Within AM05, BaB6 [Pm-3m] (+3% biaxial strain in the (111) plane, other dimensions held) is found to have an energy relative to the unstrained cell of 20.91 meV/atom and a mean in-plane stress, positive in tension of 9.692 GPa.

InGaS2 [P-6m2] (+3% biaxial strain in the (0001) plane) was studied in PBE+D3(BJ), where its volume equals 24.8 Å³ per atom.

Within PBE, In3AlP4 [P-43m, #215] is found to have a volume of 24.9 Å³ per atom.

Within r²SCAN+D3(BJ)-ATM, VWS3Se [P3m1, #156] is found to have a volume of 18.5 Å³ per atom.

Within PBE, NbTaN2 [P-6m2, #187] (remark: without LO-TO splitting) is found to have a highest zone-center phonon frequency of 639 cm⁻¹.

Within HSE06@PBE, sinoite (Si2N2O) (+2% axial strain in the [010] direction) is found to have a calculated smallest direct gap of 6.357 eV.

Within PBE, Ca2ScVO6 [I4/m] (remark: doubtful: it includes the strain energy of another functional's geometry) is found to have a formation energy of -2.92 eV per atom.

Within PBE, NiCo3Fe4 [I4/mmm, #139] (-1.2% isotropic strain within the (100) plane) is found to have a lattice constant c of 11.20 Å, a density of 8.384 g/cm³, a mean distance to the nearest neighbour of 2.432 Å, a shortest distance from Co to its first shell of neighbours of 2.426 Å, a longest distance from Co to its first shell of neighbours of 2.475 Å and a strain normal to the (100) plane of 0.887 %.

thortveitite (Sc2Si2O7) was studied in AM05, where its volume equals 11.5 Å³ per atom. In the lab, it shows a volume of 11.47 Å³/atom (diffraction).

PbMgS2 [Pmmn, #59] (+1% axial strain in the [100] direction) was studied in PBEsol, where its calculated band gap equals 1.09 eV.

Zn2Hg2SnS5 [Imm2, #44] was studied in PBE, where its volume equals 24.9 Å³ per atom.

Within PBE+D3(BJ), Hf2SSeTe2 [Cm, #8] is found to have a calculated band gap of 0.00 eV.

SnGeO4 [P-421m, #113] (+3.38% [100]/[001] shear strain) was studied in PBE, where its calculated band gap equals 1.02 eV.

Ag6CSe [P-6m2, #187] was studied in PET-OMAD-S (machine-learned potential), where its formation energy equals 0.68 eV per atom.

Within PET-OMAD-S (machine-learned potential), Sr2HfTiO6 [Fm-3m] (remark: doubtful: the cells may differ in a second way, such as a distortion that only some of them made, so their differences needn't come from the stated change) is found to have an energy relative to the Pmm2 order of -9.253 meV/atom.

CoMgTe2 [P-4m2, #115] was studied in MACE-MPA-0 (machine-learned potential) (remark: not the ground state; without LO-TO splitting), where its highest zone-center phonon frequency equals 225 cm⁻¹.

Zn3STe2 [C222] (+2.4% biaxial strain in the (001) plane, other dimensions held) was studied in Stillinger-Weber (force field), where its energy relative to the unstrained cell equals 14.86 meV/atom and its mean in-plane stress, positive in tension equals 3.619 GPa.

Within BLYP, Co2OS [P-6m2, #187] (at p = 5 GPa) is found to have a mean Fermi velocity of 1.808 10⁵ m/s.

Al3Ge2 [P4/mbm, #127] was studied in PET-OMat-S (machine-learned potential) (remark: doubtful: the cell is unstable against strain in DFT), where its elastic constant C11 equals 69.62 GPa, its elastic constant C12 equals 78.02 GPa, its elastic constant C13 equals 59.04 GPa, its elastic constant C33 equals 86.34 GPa and its elastic constant C44 equals 16.20 GPa.

Within revPBE, Ag2LiH6 [P321, #150] is found to have a density of states within about 0.2 eV of the Fermi level of 0.116 states/eV per atom.

Within PBEsol, MoW2Nb [Cmm2, #35] (-3% isotropic strain within the (010) plane) is found to have a longest distance from W to its first shell of neighbours of 3.209 Å and a strain normal to the (010) plane of 2.778 %.

Sc3Au3Ba2O8 [R32, #155] was studied in MACE-MPA-0 (machine-learned potential) (remark: without LO-TO splitting), where its highest zone-center phonon frequency equals 603 cm⁻¹.

2H-AlCuO2 was studied in PBEsol, where its calculated smallest direct gap equals 2.453 eV.

Within PBEsol, Al3In3N4P2 [Cm, #8] is found to have a mean distance from the In site to its first shell of neighbours of 2.286 Å.

Nb2AsP [Cc, #9] (-0.8% isotropic strain within the (001) plane) was studied in r2SCAN, where its calculated band gap equals 0.00 eV.

Ga2TeSe [Fmmm, #69] was studied in MACE-MPA-0 (machine-learned potential), where its formation energy equals -0.35 eV per atom.

WSi [P-6m2] was studied in PET-OMat-S (machine-learned potential) (remark: without LO-TO splitting), where its highest zone-center phonon frequency equals 400 cm⁻¹.

Within LDA, pyrargyrite Ag3SbS3 [R3c] (+2.4% biaxial strain in the (0001) plane, other dimensions held) is found to have a mean distance to the nearest neighbour of 2.412 Å, a shortest distance from Ag to its first shell of neighbours of 2.396 Å and a longest distance from Ag to its first shell of neighbours of 2.637 Å.

TiZrCaSrO6 [F-43m, #216] was studied in PBEsol, where its formation energy equals -3.26 eV per atom.

Within LDA, HfO2 [P42/mnm, #136] (same cell size and shape as IrO2) is found to have a calculated band gap of 4.29 eV. Experimentally, unstrained HfO2 (monoclinic, P21/c) has a band gap of 5.7 eV.

VZr2HfS8 [P3m1, #156] was studied in TPSS, where its calculated band gap equals 0.00 eV.

ZnLaPO [P4/nmm, #129] was studied in PET-OMAD-S (machine-learned potential) (remark: without LO-TO splitting), where its highest zone-center phonon frequency equals 406 cm⁻¹.